Calculated properties

BaGe(BO3)2 (space group R-3, No. 148)
functional: DFT-PBE
cell volume per atom: 12 A^3/atom

ferric arsenate (space group I41md, No. 109)
functional: a learned potential, on a structure that the potential relaxed and DFT didn't
volume after relaxation with a machine-learning interatomic potential instead of DFT: 9.61 A^3/atom
MLFF formation energy E_form of the MLFF-optimised structure without DFT re-optimisation: -1.531 eV per atom
ML-potential decomposition energy (negative if stable, structure relaxed by the potential and not by DFT): 52 meV atom⁻¹
observed: FeAsO4 (P21/c): volume = 12.36 Å³/atom (diffraction), formation enthalpy = -899 kJ/mol (298.15 K, calorimetry)

Cs2BaBr4 (space group I-42d, No. 122), gap: HSE06, wavelength: 589, thickness: 500
functional: r²SCAN+rVV10 with independent particles and HSE06's gap, where absorption reaches 1 per μm
absorption onset (α = 1 μm⁻¹): 5.62 eV

TlCdO2Br (space group P21/m, No. 11)
functional: r²SCANh
theoretical energy band gap: 0.9 eV

β-thallium triborate
functional: r²SCAN+rVV10
cell volume per atom: 12 A^3/atom
observed: volume = 12.18 Å³/atom (diffraction)

GdBeSi (space group I41md, No. 109)
functional: DFT-r2SCAN
D_calc: 6.02 g/cc
E_hull (compound itself excluded from the hull): 29 meV atom⁻¹
crystal binding energy relative to isolated atoms: 4.80 eV per atom
electronic density of states at the Fermi level N(EF): 0.46 per eV per atom

La2TiAl3 (space group R-3m, No. 166)
functional: DFT-r2SCAN
largest local moment: 1.06 μ_B
volume magnetization μ0M: 0.00 T
unsigned degree of spin polarisation at EF: 0.0 %
ferromagnetic stabilization energy relative to the lowest competing magnetic order: -88 meV per magnetic atom

Gd3ScS6 (space group Pmn21, No. 31)
functional: DFT-PBE
total magnetic moment per atom: 0.7 μ_B/atom